Volume: calculated and measured

HfPtSi (Pnma). Calculations give 15.99 Å³/atom with HSE, 16 Å³/atom with r²SCAN and 15.75 Å³/atom with GGA-PBEsol. Measurements give 15.91 Å³/atom (diffraction).

Pb2OF2 (P42/nmc). Calculations give 20.68 Å³/atom with GGA-PBE, 19.24 Å³/atom with r²SCAN and 18.97 Å³/atom with GGA-PBEsol. Experiment gives 19.02 Å³/atom (diffraction).

KMnPO3F3 (P21/c). Calculations give 13.26 Å³/atom with r²SCAN+U. Measurements give 13.12 Å³/atom (120 K, diffraction).

niocalite Ca7NbSi4O17F. Calculations give 13.08 Å³/atom with r²SCAN. Measurements give 13.07 Å³/atom (diffraction).

rhombohedral S (R-3). Calculations give 25.44 Å³/atom with r²SCAN, 22.9 Å³/atom with GGA-PBEsol and 20.26 Å³/atom with LDA. Experiment gives 24.10 Å³/atom (diffraction) and 23.56 Å³/atom (183 K, diffraction).

NaHoNiWO6 (P21). Calculations give 11.25 Å³/atom with r²SCAN+U. In the lab it is 11.34 Å³/atom (300 K, diffraction).

Fe3Cr2Si3O12 garnet. Calculations give 9.99 Å³/atom with r²SCAN+U. Measurements give 9.93 Å³/atom (diffraction).

RbBe2P3O10 (C2/c). Calculations give 13.22 Å³/atom with r²SCAN. In the lab it is 13.11 Å³/atom (diffraction).

Ir2Al9 (P21/c). Calculations give 16.16 Å³/atom with PET-MAD-S 1.6 (machine-learned potential), 16.42 Å³/atom with GGA-PBE and 16.12 Å³/atom with r²SCAN. Experiment gives 16.23 Å³/atom (diffraction).

As2P2S7 (P21/c). Calculations give 24.76 Å³/atom with r²SCAN+rVV10. In the lab it is 25.00 Å³/atom (diffraction).

alpha-Zn2P2O7. Calculations give 11.07 Å³/atom with r²SCAN. Experiment gives 11.02 Å³/atom (350 K, diffraction).

6H-Ba3GdRu2O9. Calculations give 14.83 Å³/atom with r²SCAN. Experiment gives 14.73 Å³/atom (diffraction).